Computed values

| Compound | Symmetry | Functional | Remark | Cell volume per atom [Å³ per atom] | expt. |
|---|---|---|---|---|---|
| monoclinic PdCoY2C | #12 | PBEsol | - | 17.1 | - |
| Sc3ZnN | R-3c | PBEsol | - | 16.4 | - |
| NiO2 | R-3m | LDA | doubtful: it relaxed to a cell whose proportions differ from the given one's by over 8% | 9.3 | - |
| BaMgGe | Pnma | PET-OMAD-S (machine-learned potential) | - | 27.4 | BaMgGe (P4/nmm): volume 28.42 Å³/atom (diffraction) |
| Sc6Pd2GaSn3 | I4mm | r2SCAN | - | 20.5 | - |
| orthorhombic GaZn6Ag3B2O12 | #23 | r2SCAN | - | 11.1 | - |
| monoclinic In2ScYN4 | #11 | r2SCAN | - | 12.8 | - |
| tetragonal Pt5Fe4 | #139 | PBEsol | - | 13.7 | - |
| cubic HgMg3Se4 | #215 | PBEsol+D3 | - | 26.0 | - |
| YWN3 | C2/c | PBEsol | - | 14.8 | - |
| orthorhombic SnZn5Sc6 | #65 | r2SCAN | - | 19.1 | - |
| tetragonal PtSmSi | #109 | r2SCAN | - | 21.3 | - |